Computed values

Calculations on the (10-10) WZ aluminum arsenide surface (6.9 Å film) with DFT (PBE) yield a surface energy per unit area of 0.6 J/m².
With PBEsol+D3(BJ), we obtain for a Pb-on-Ga substitution (PbGa) (site 1 of 2) in In3Ga2AlP6 (space group P3m1, No. 156) (1 in 6) a computed widest gap in the density of states around E_F of 0.255 eV and a computed energy separation between the highest filled and lowest empty states of 0.000 eV.
Calculations on the (11-20) surface of NiAgIn3 (space group P3m1) (4.6 Å film) with DFT (PBE) yield a mean distance to the closest neighbouring atom of 2.714 Å, a slab thickness between the outermost nuclei of 2.759 Å and a smallest interatomic separation of 2.670 Å.
Calculations on a free-standing 2D crystal of ordered W0.5Mo0.5Te2 (space group Pm, No. 6) (1 layer) with DFT (PBEsol) yield a computed band gap of 0.0 eV.
Calculations on neutral antisite S on the Te sublattice (STe) (next to 3 Sb) in a sheet of SnSb2S2Te2 (under -0.5% of biaxial strain in its plane, 28-atom cell) with r2SCAN meta-GGA (remark: doubtful) yield a conduction band minimum below the vacuum level of 4.3 eV.
With PET-OMAD-S (machine-learned potential), we obtain for the (100) La4N2S3 surface (space group Pnnm, No. 58) (10.2 Å film) a surface energy per unit area of 0.6 J/m².
Calculations on YNi2Si2 (space group I4/mmm, No. 139) with DFT (PBEsol) yield an electronic density of states near the Fermi level (within about 0.4 eV) of 0.596 states/eV per atom.
Calculations on the (010) surface of FeNiB2 (space group Pmn21) (10.2 Å film) with DFT-LDA (remark: doubtful) yield an electronic density of states near the Fermi level (within about 0.2 eV) of 0.666 states/eV per atom.
Calculations on FeNiPt2 (space group P4/mmm, No. 123) with BLYP yield a net magnetization of 1.2 μ_B/atom.
Calculations on the (001) calcium molybdate surface (space group I4_1/a, No. 88) (5.5 Å film) with HSE06 hybrid DFT yield a computed band gap of 5.2 eV. In experiments on bulk CaMoO4 (I41/a), the band gap is 3.87 eV (powder, optical band gap).
Calculations on AuInSeTe (space group R3m, No. 160) with rev-vdW-DF2 (remark: doubtful: it includes the strain energy of another functional's geometry) yield an E_form of -0.1 eV per atom.
With PET-OMAD-S (machine-learned potential), we obtain for the (11-20) ordered Mg0.25Zn0.75S0.75Se0.25 surface (space group R3m, No. 160) (9.9 Å film) a surface energy per unit area of 0.5 J/m².